DFT results

Pt2Cu [No. 140] by GGA-PBE (remark: doubtful: it includes the strain energy of another functional's geometry) -> formation energy 0.1 eV atom⁻¹
In2BAlN4 [No. 8] by GGA-PBE -> density 5.572 g/cm³, average nearest-neighbor distance ⟨d_NN⟩ 1.797 angstrom, a 11.91 angstrom, lattice parameter b 3.279 angstrom, c 5.504 angstrom, lattice parameter β (conventional cell) 116.2 degrees
RuNiSi2 [No. 4], -3% axial strain in the [001] direction by GGA-PBEsol (remark: without LO-TO splitting) -> highest Γ-point phonon frequency 445 cm^-1
SrAgAs [No. 194], +2.4% axial strain in the [1-100] direction by DFT-LDA -> mean atomic volume 23 Å³ per atom; vs measured: unstrained SrAgAs (P63/mmc): volume = 24.55 Å³/atom (diffraction)
Ga2AlP2N [No. 156], -0.5% biaxial strain parallel to (11-20) by MACE-MPA-0+D3(BJ) (machine-learned potential) -> mean atomic volume 17 Å³ per atom
Pr3CdC [No. 221] by r²SCAN -> calculated VBM–CBM gap 0.0 eV
MnCo [No. 187], +3% strain along the [0001] axis, no transverse cell relaxation by r²SCAN -> average nearest-neighbor distance ⟨d_NN⟩ 2.441 angstrom, minimum first-shell coordination distance d_min of Mn 2.441 angstrom, distance from Mn to its farthest first-shell neighbor 2.460 angstrom
LiAgTaNbO6 [No. 5] by GGA-PBE -> electron effective mass 1.20 mₑ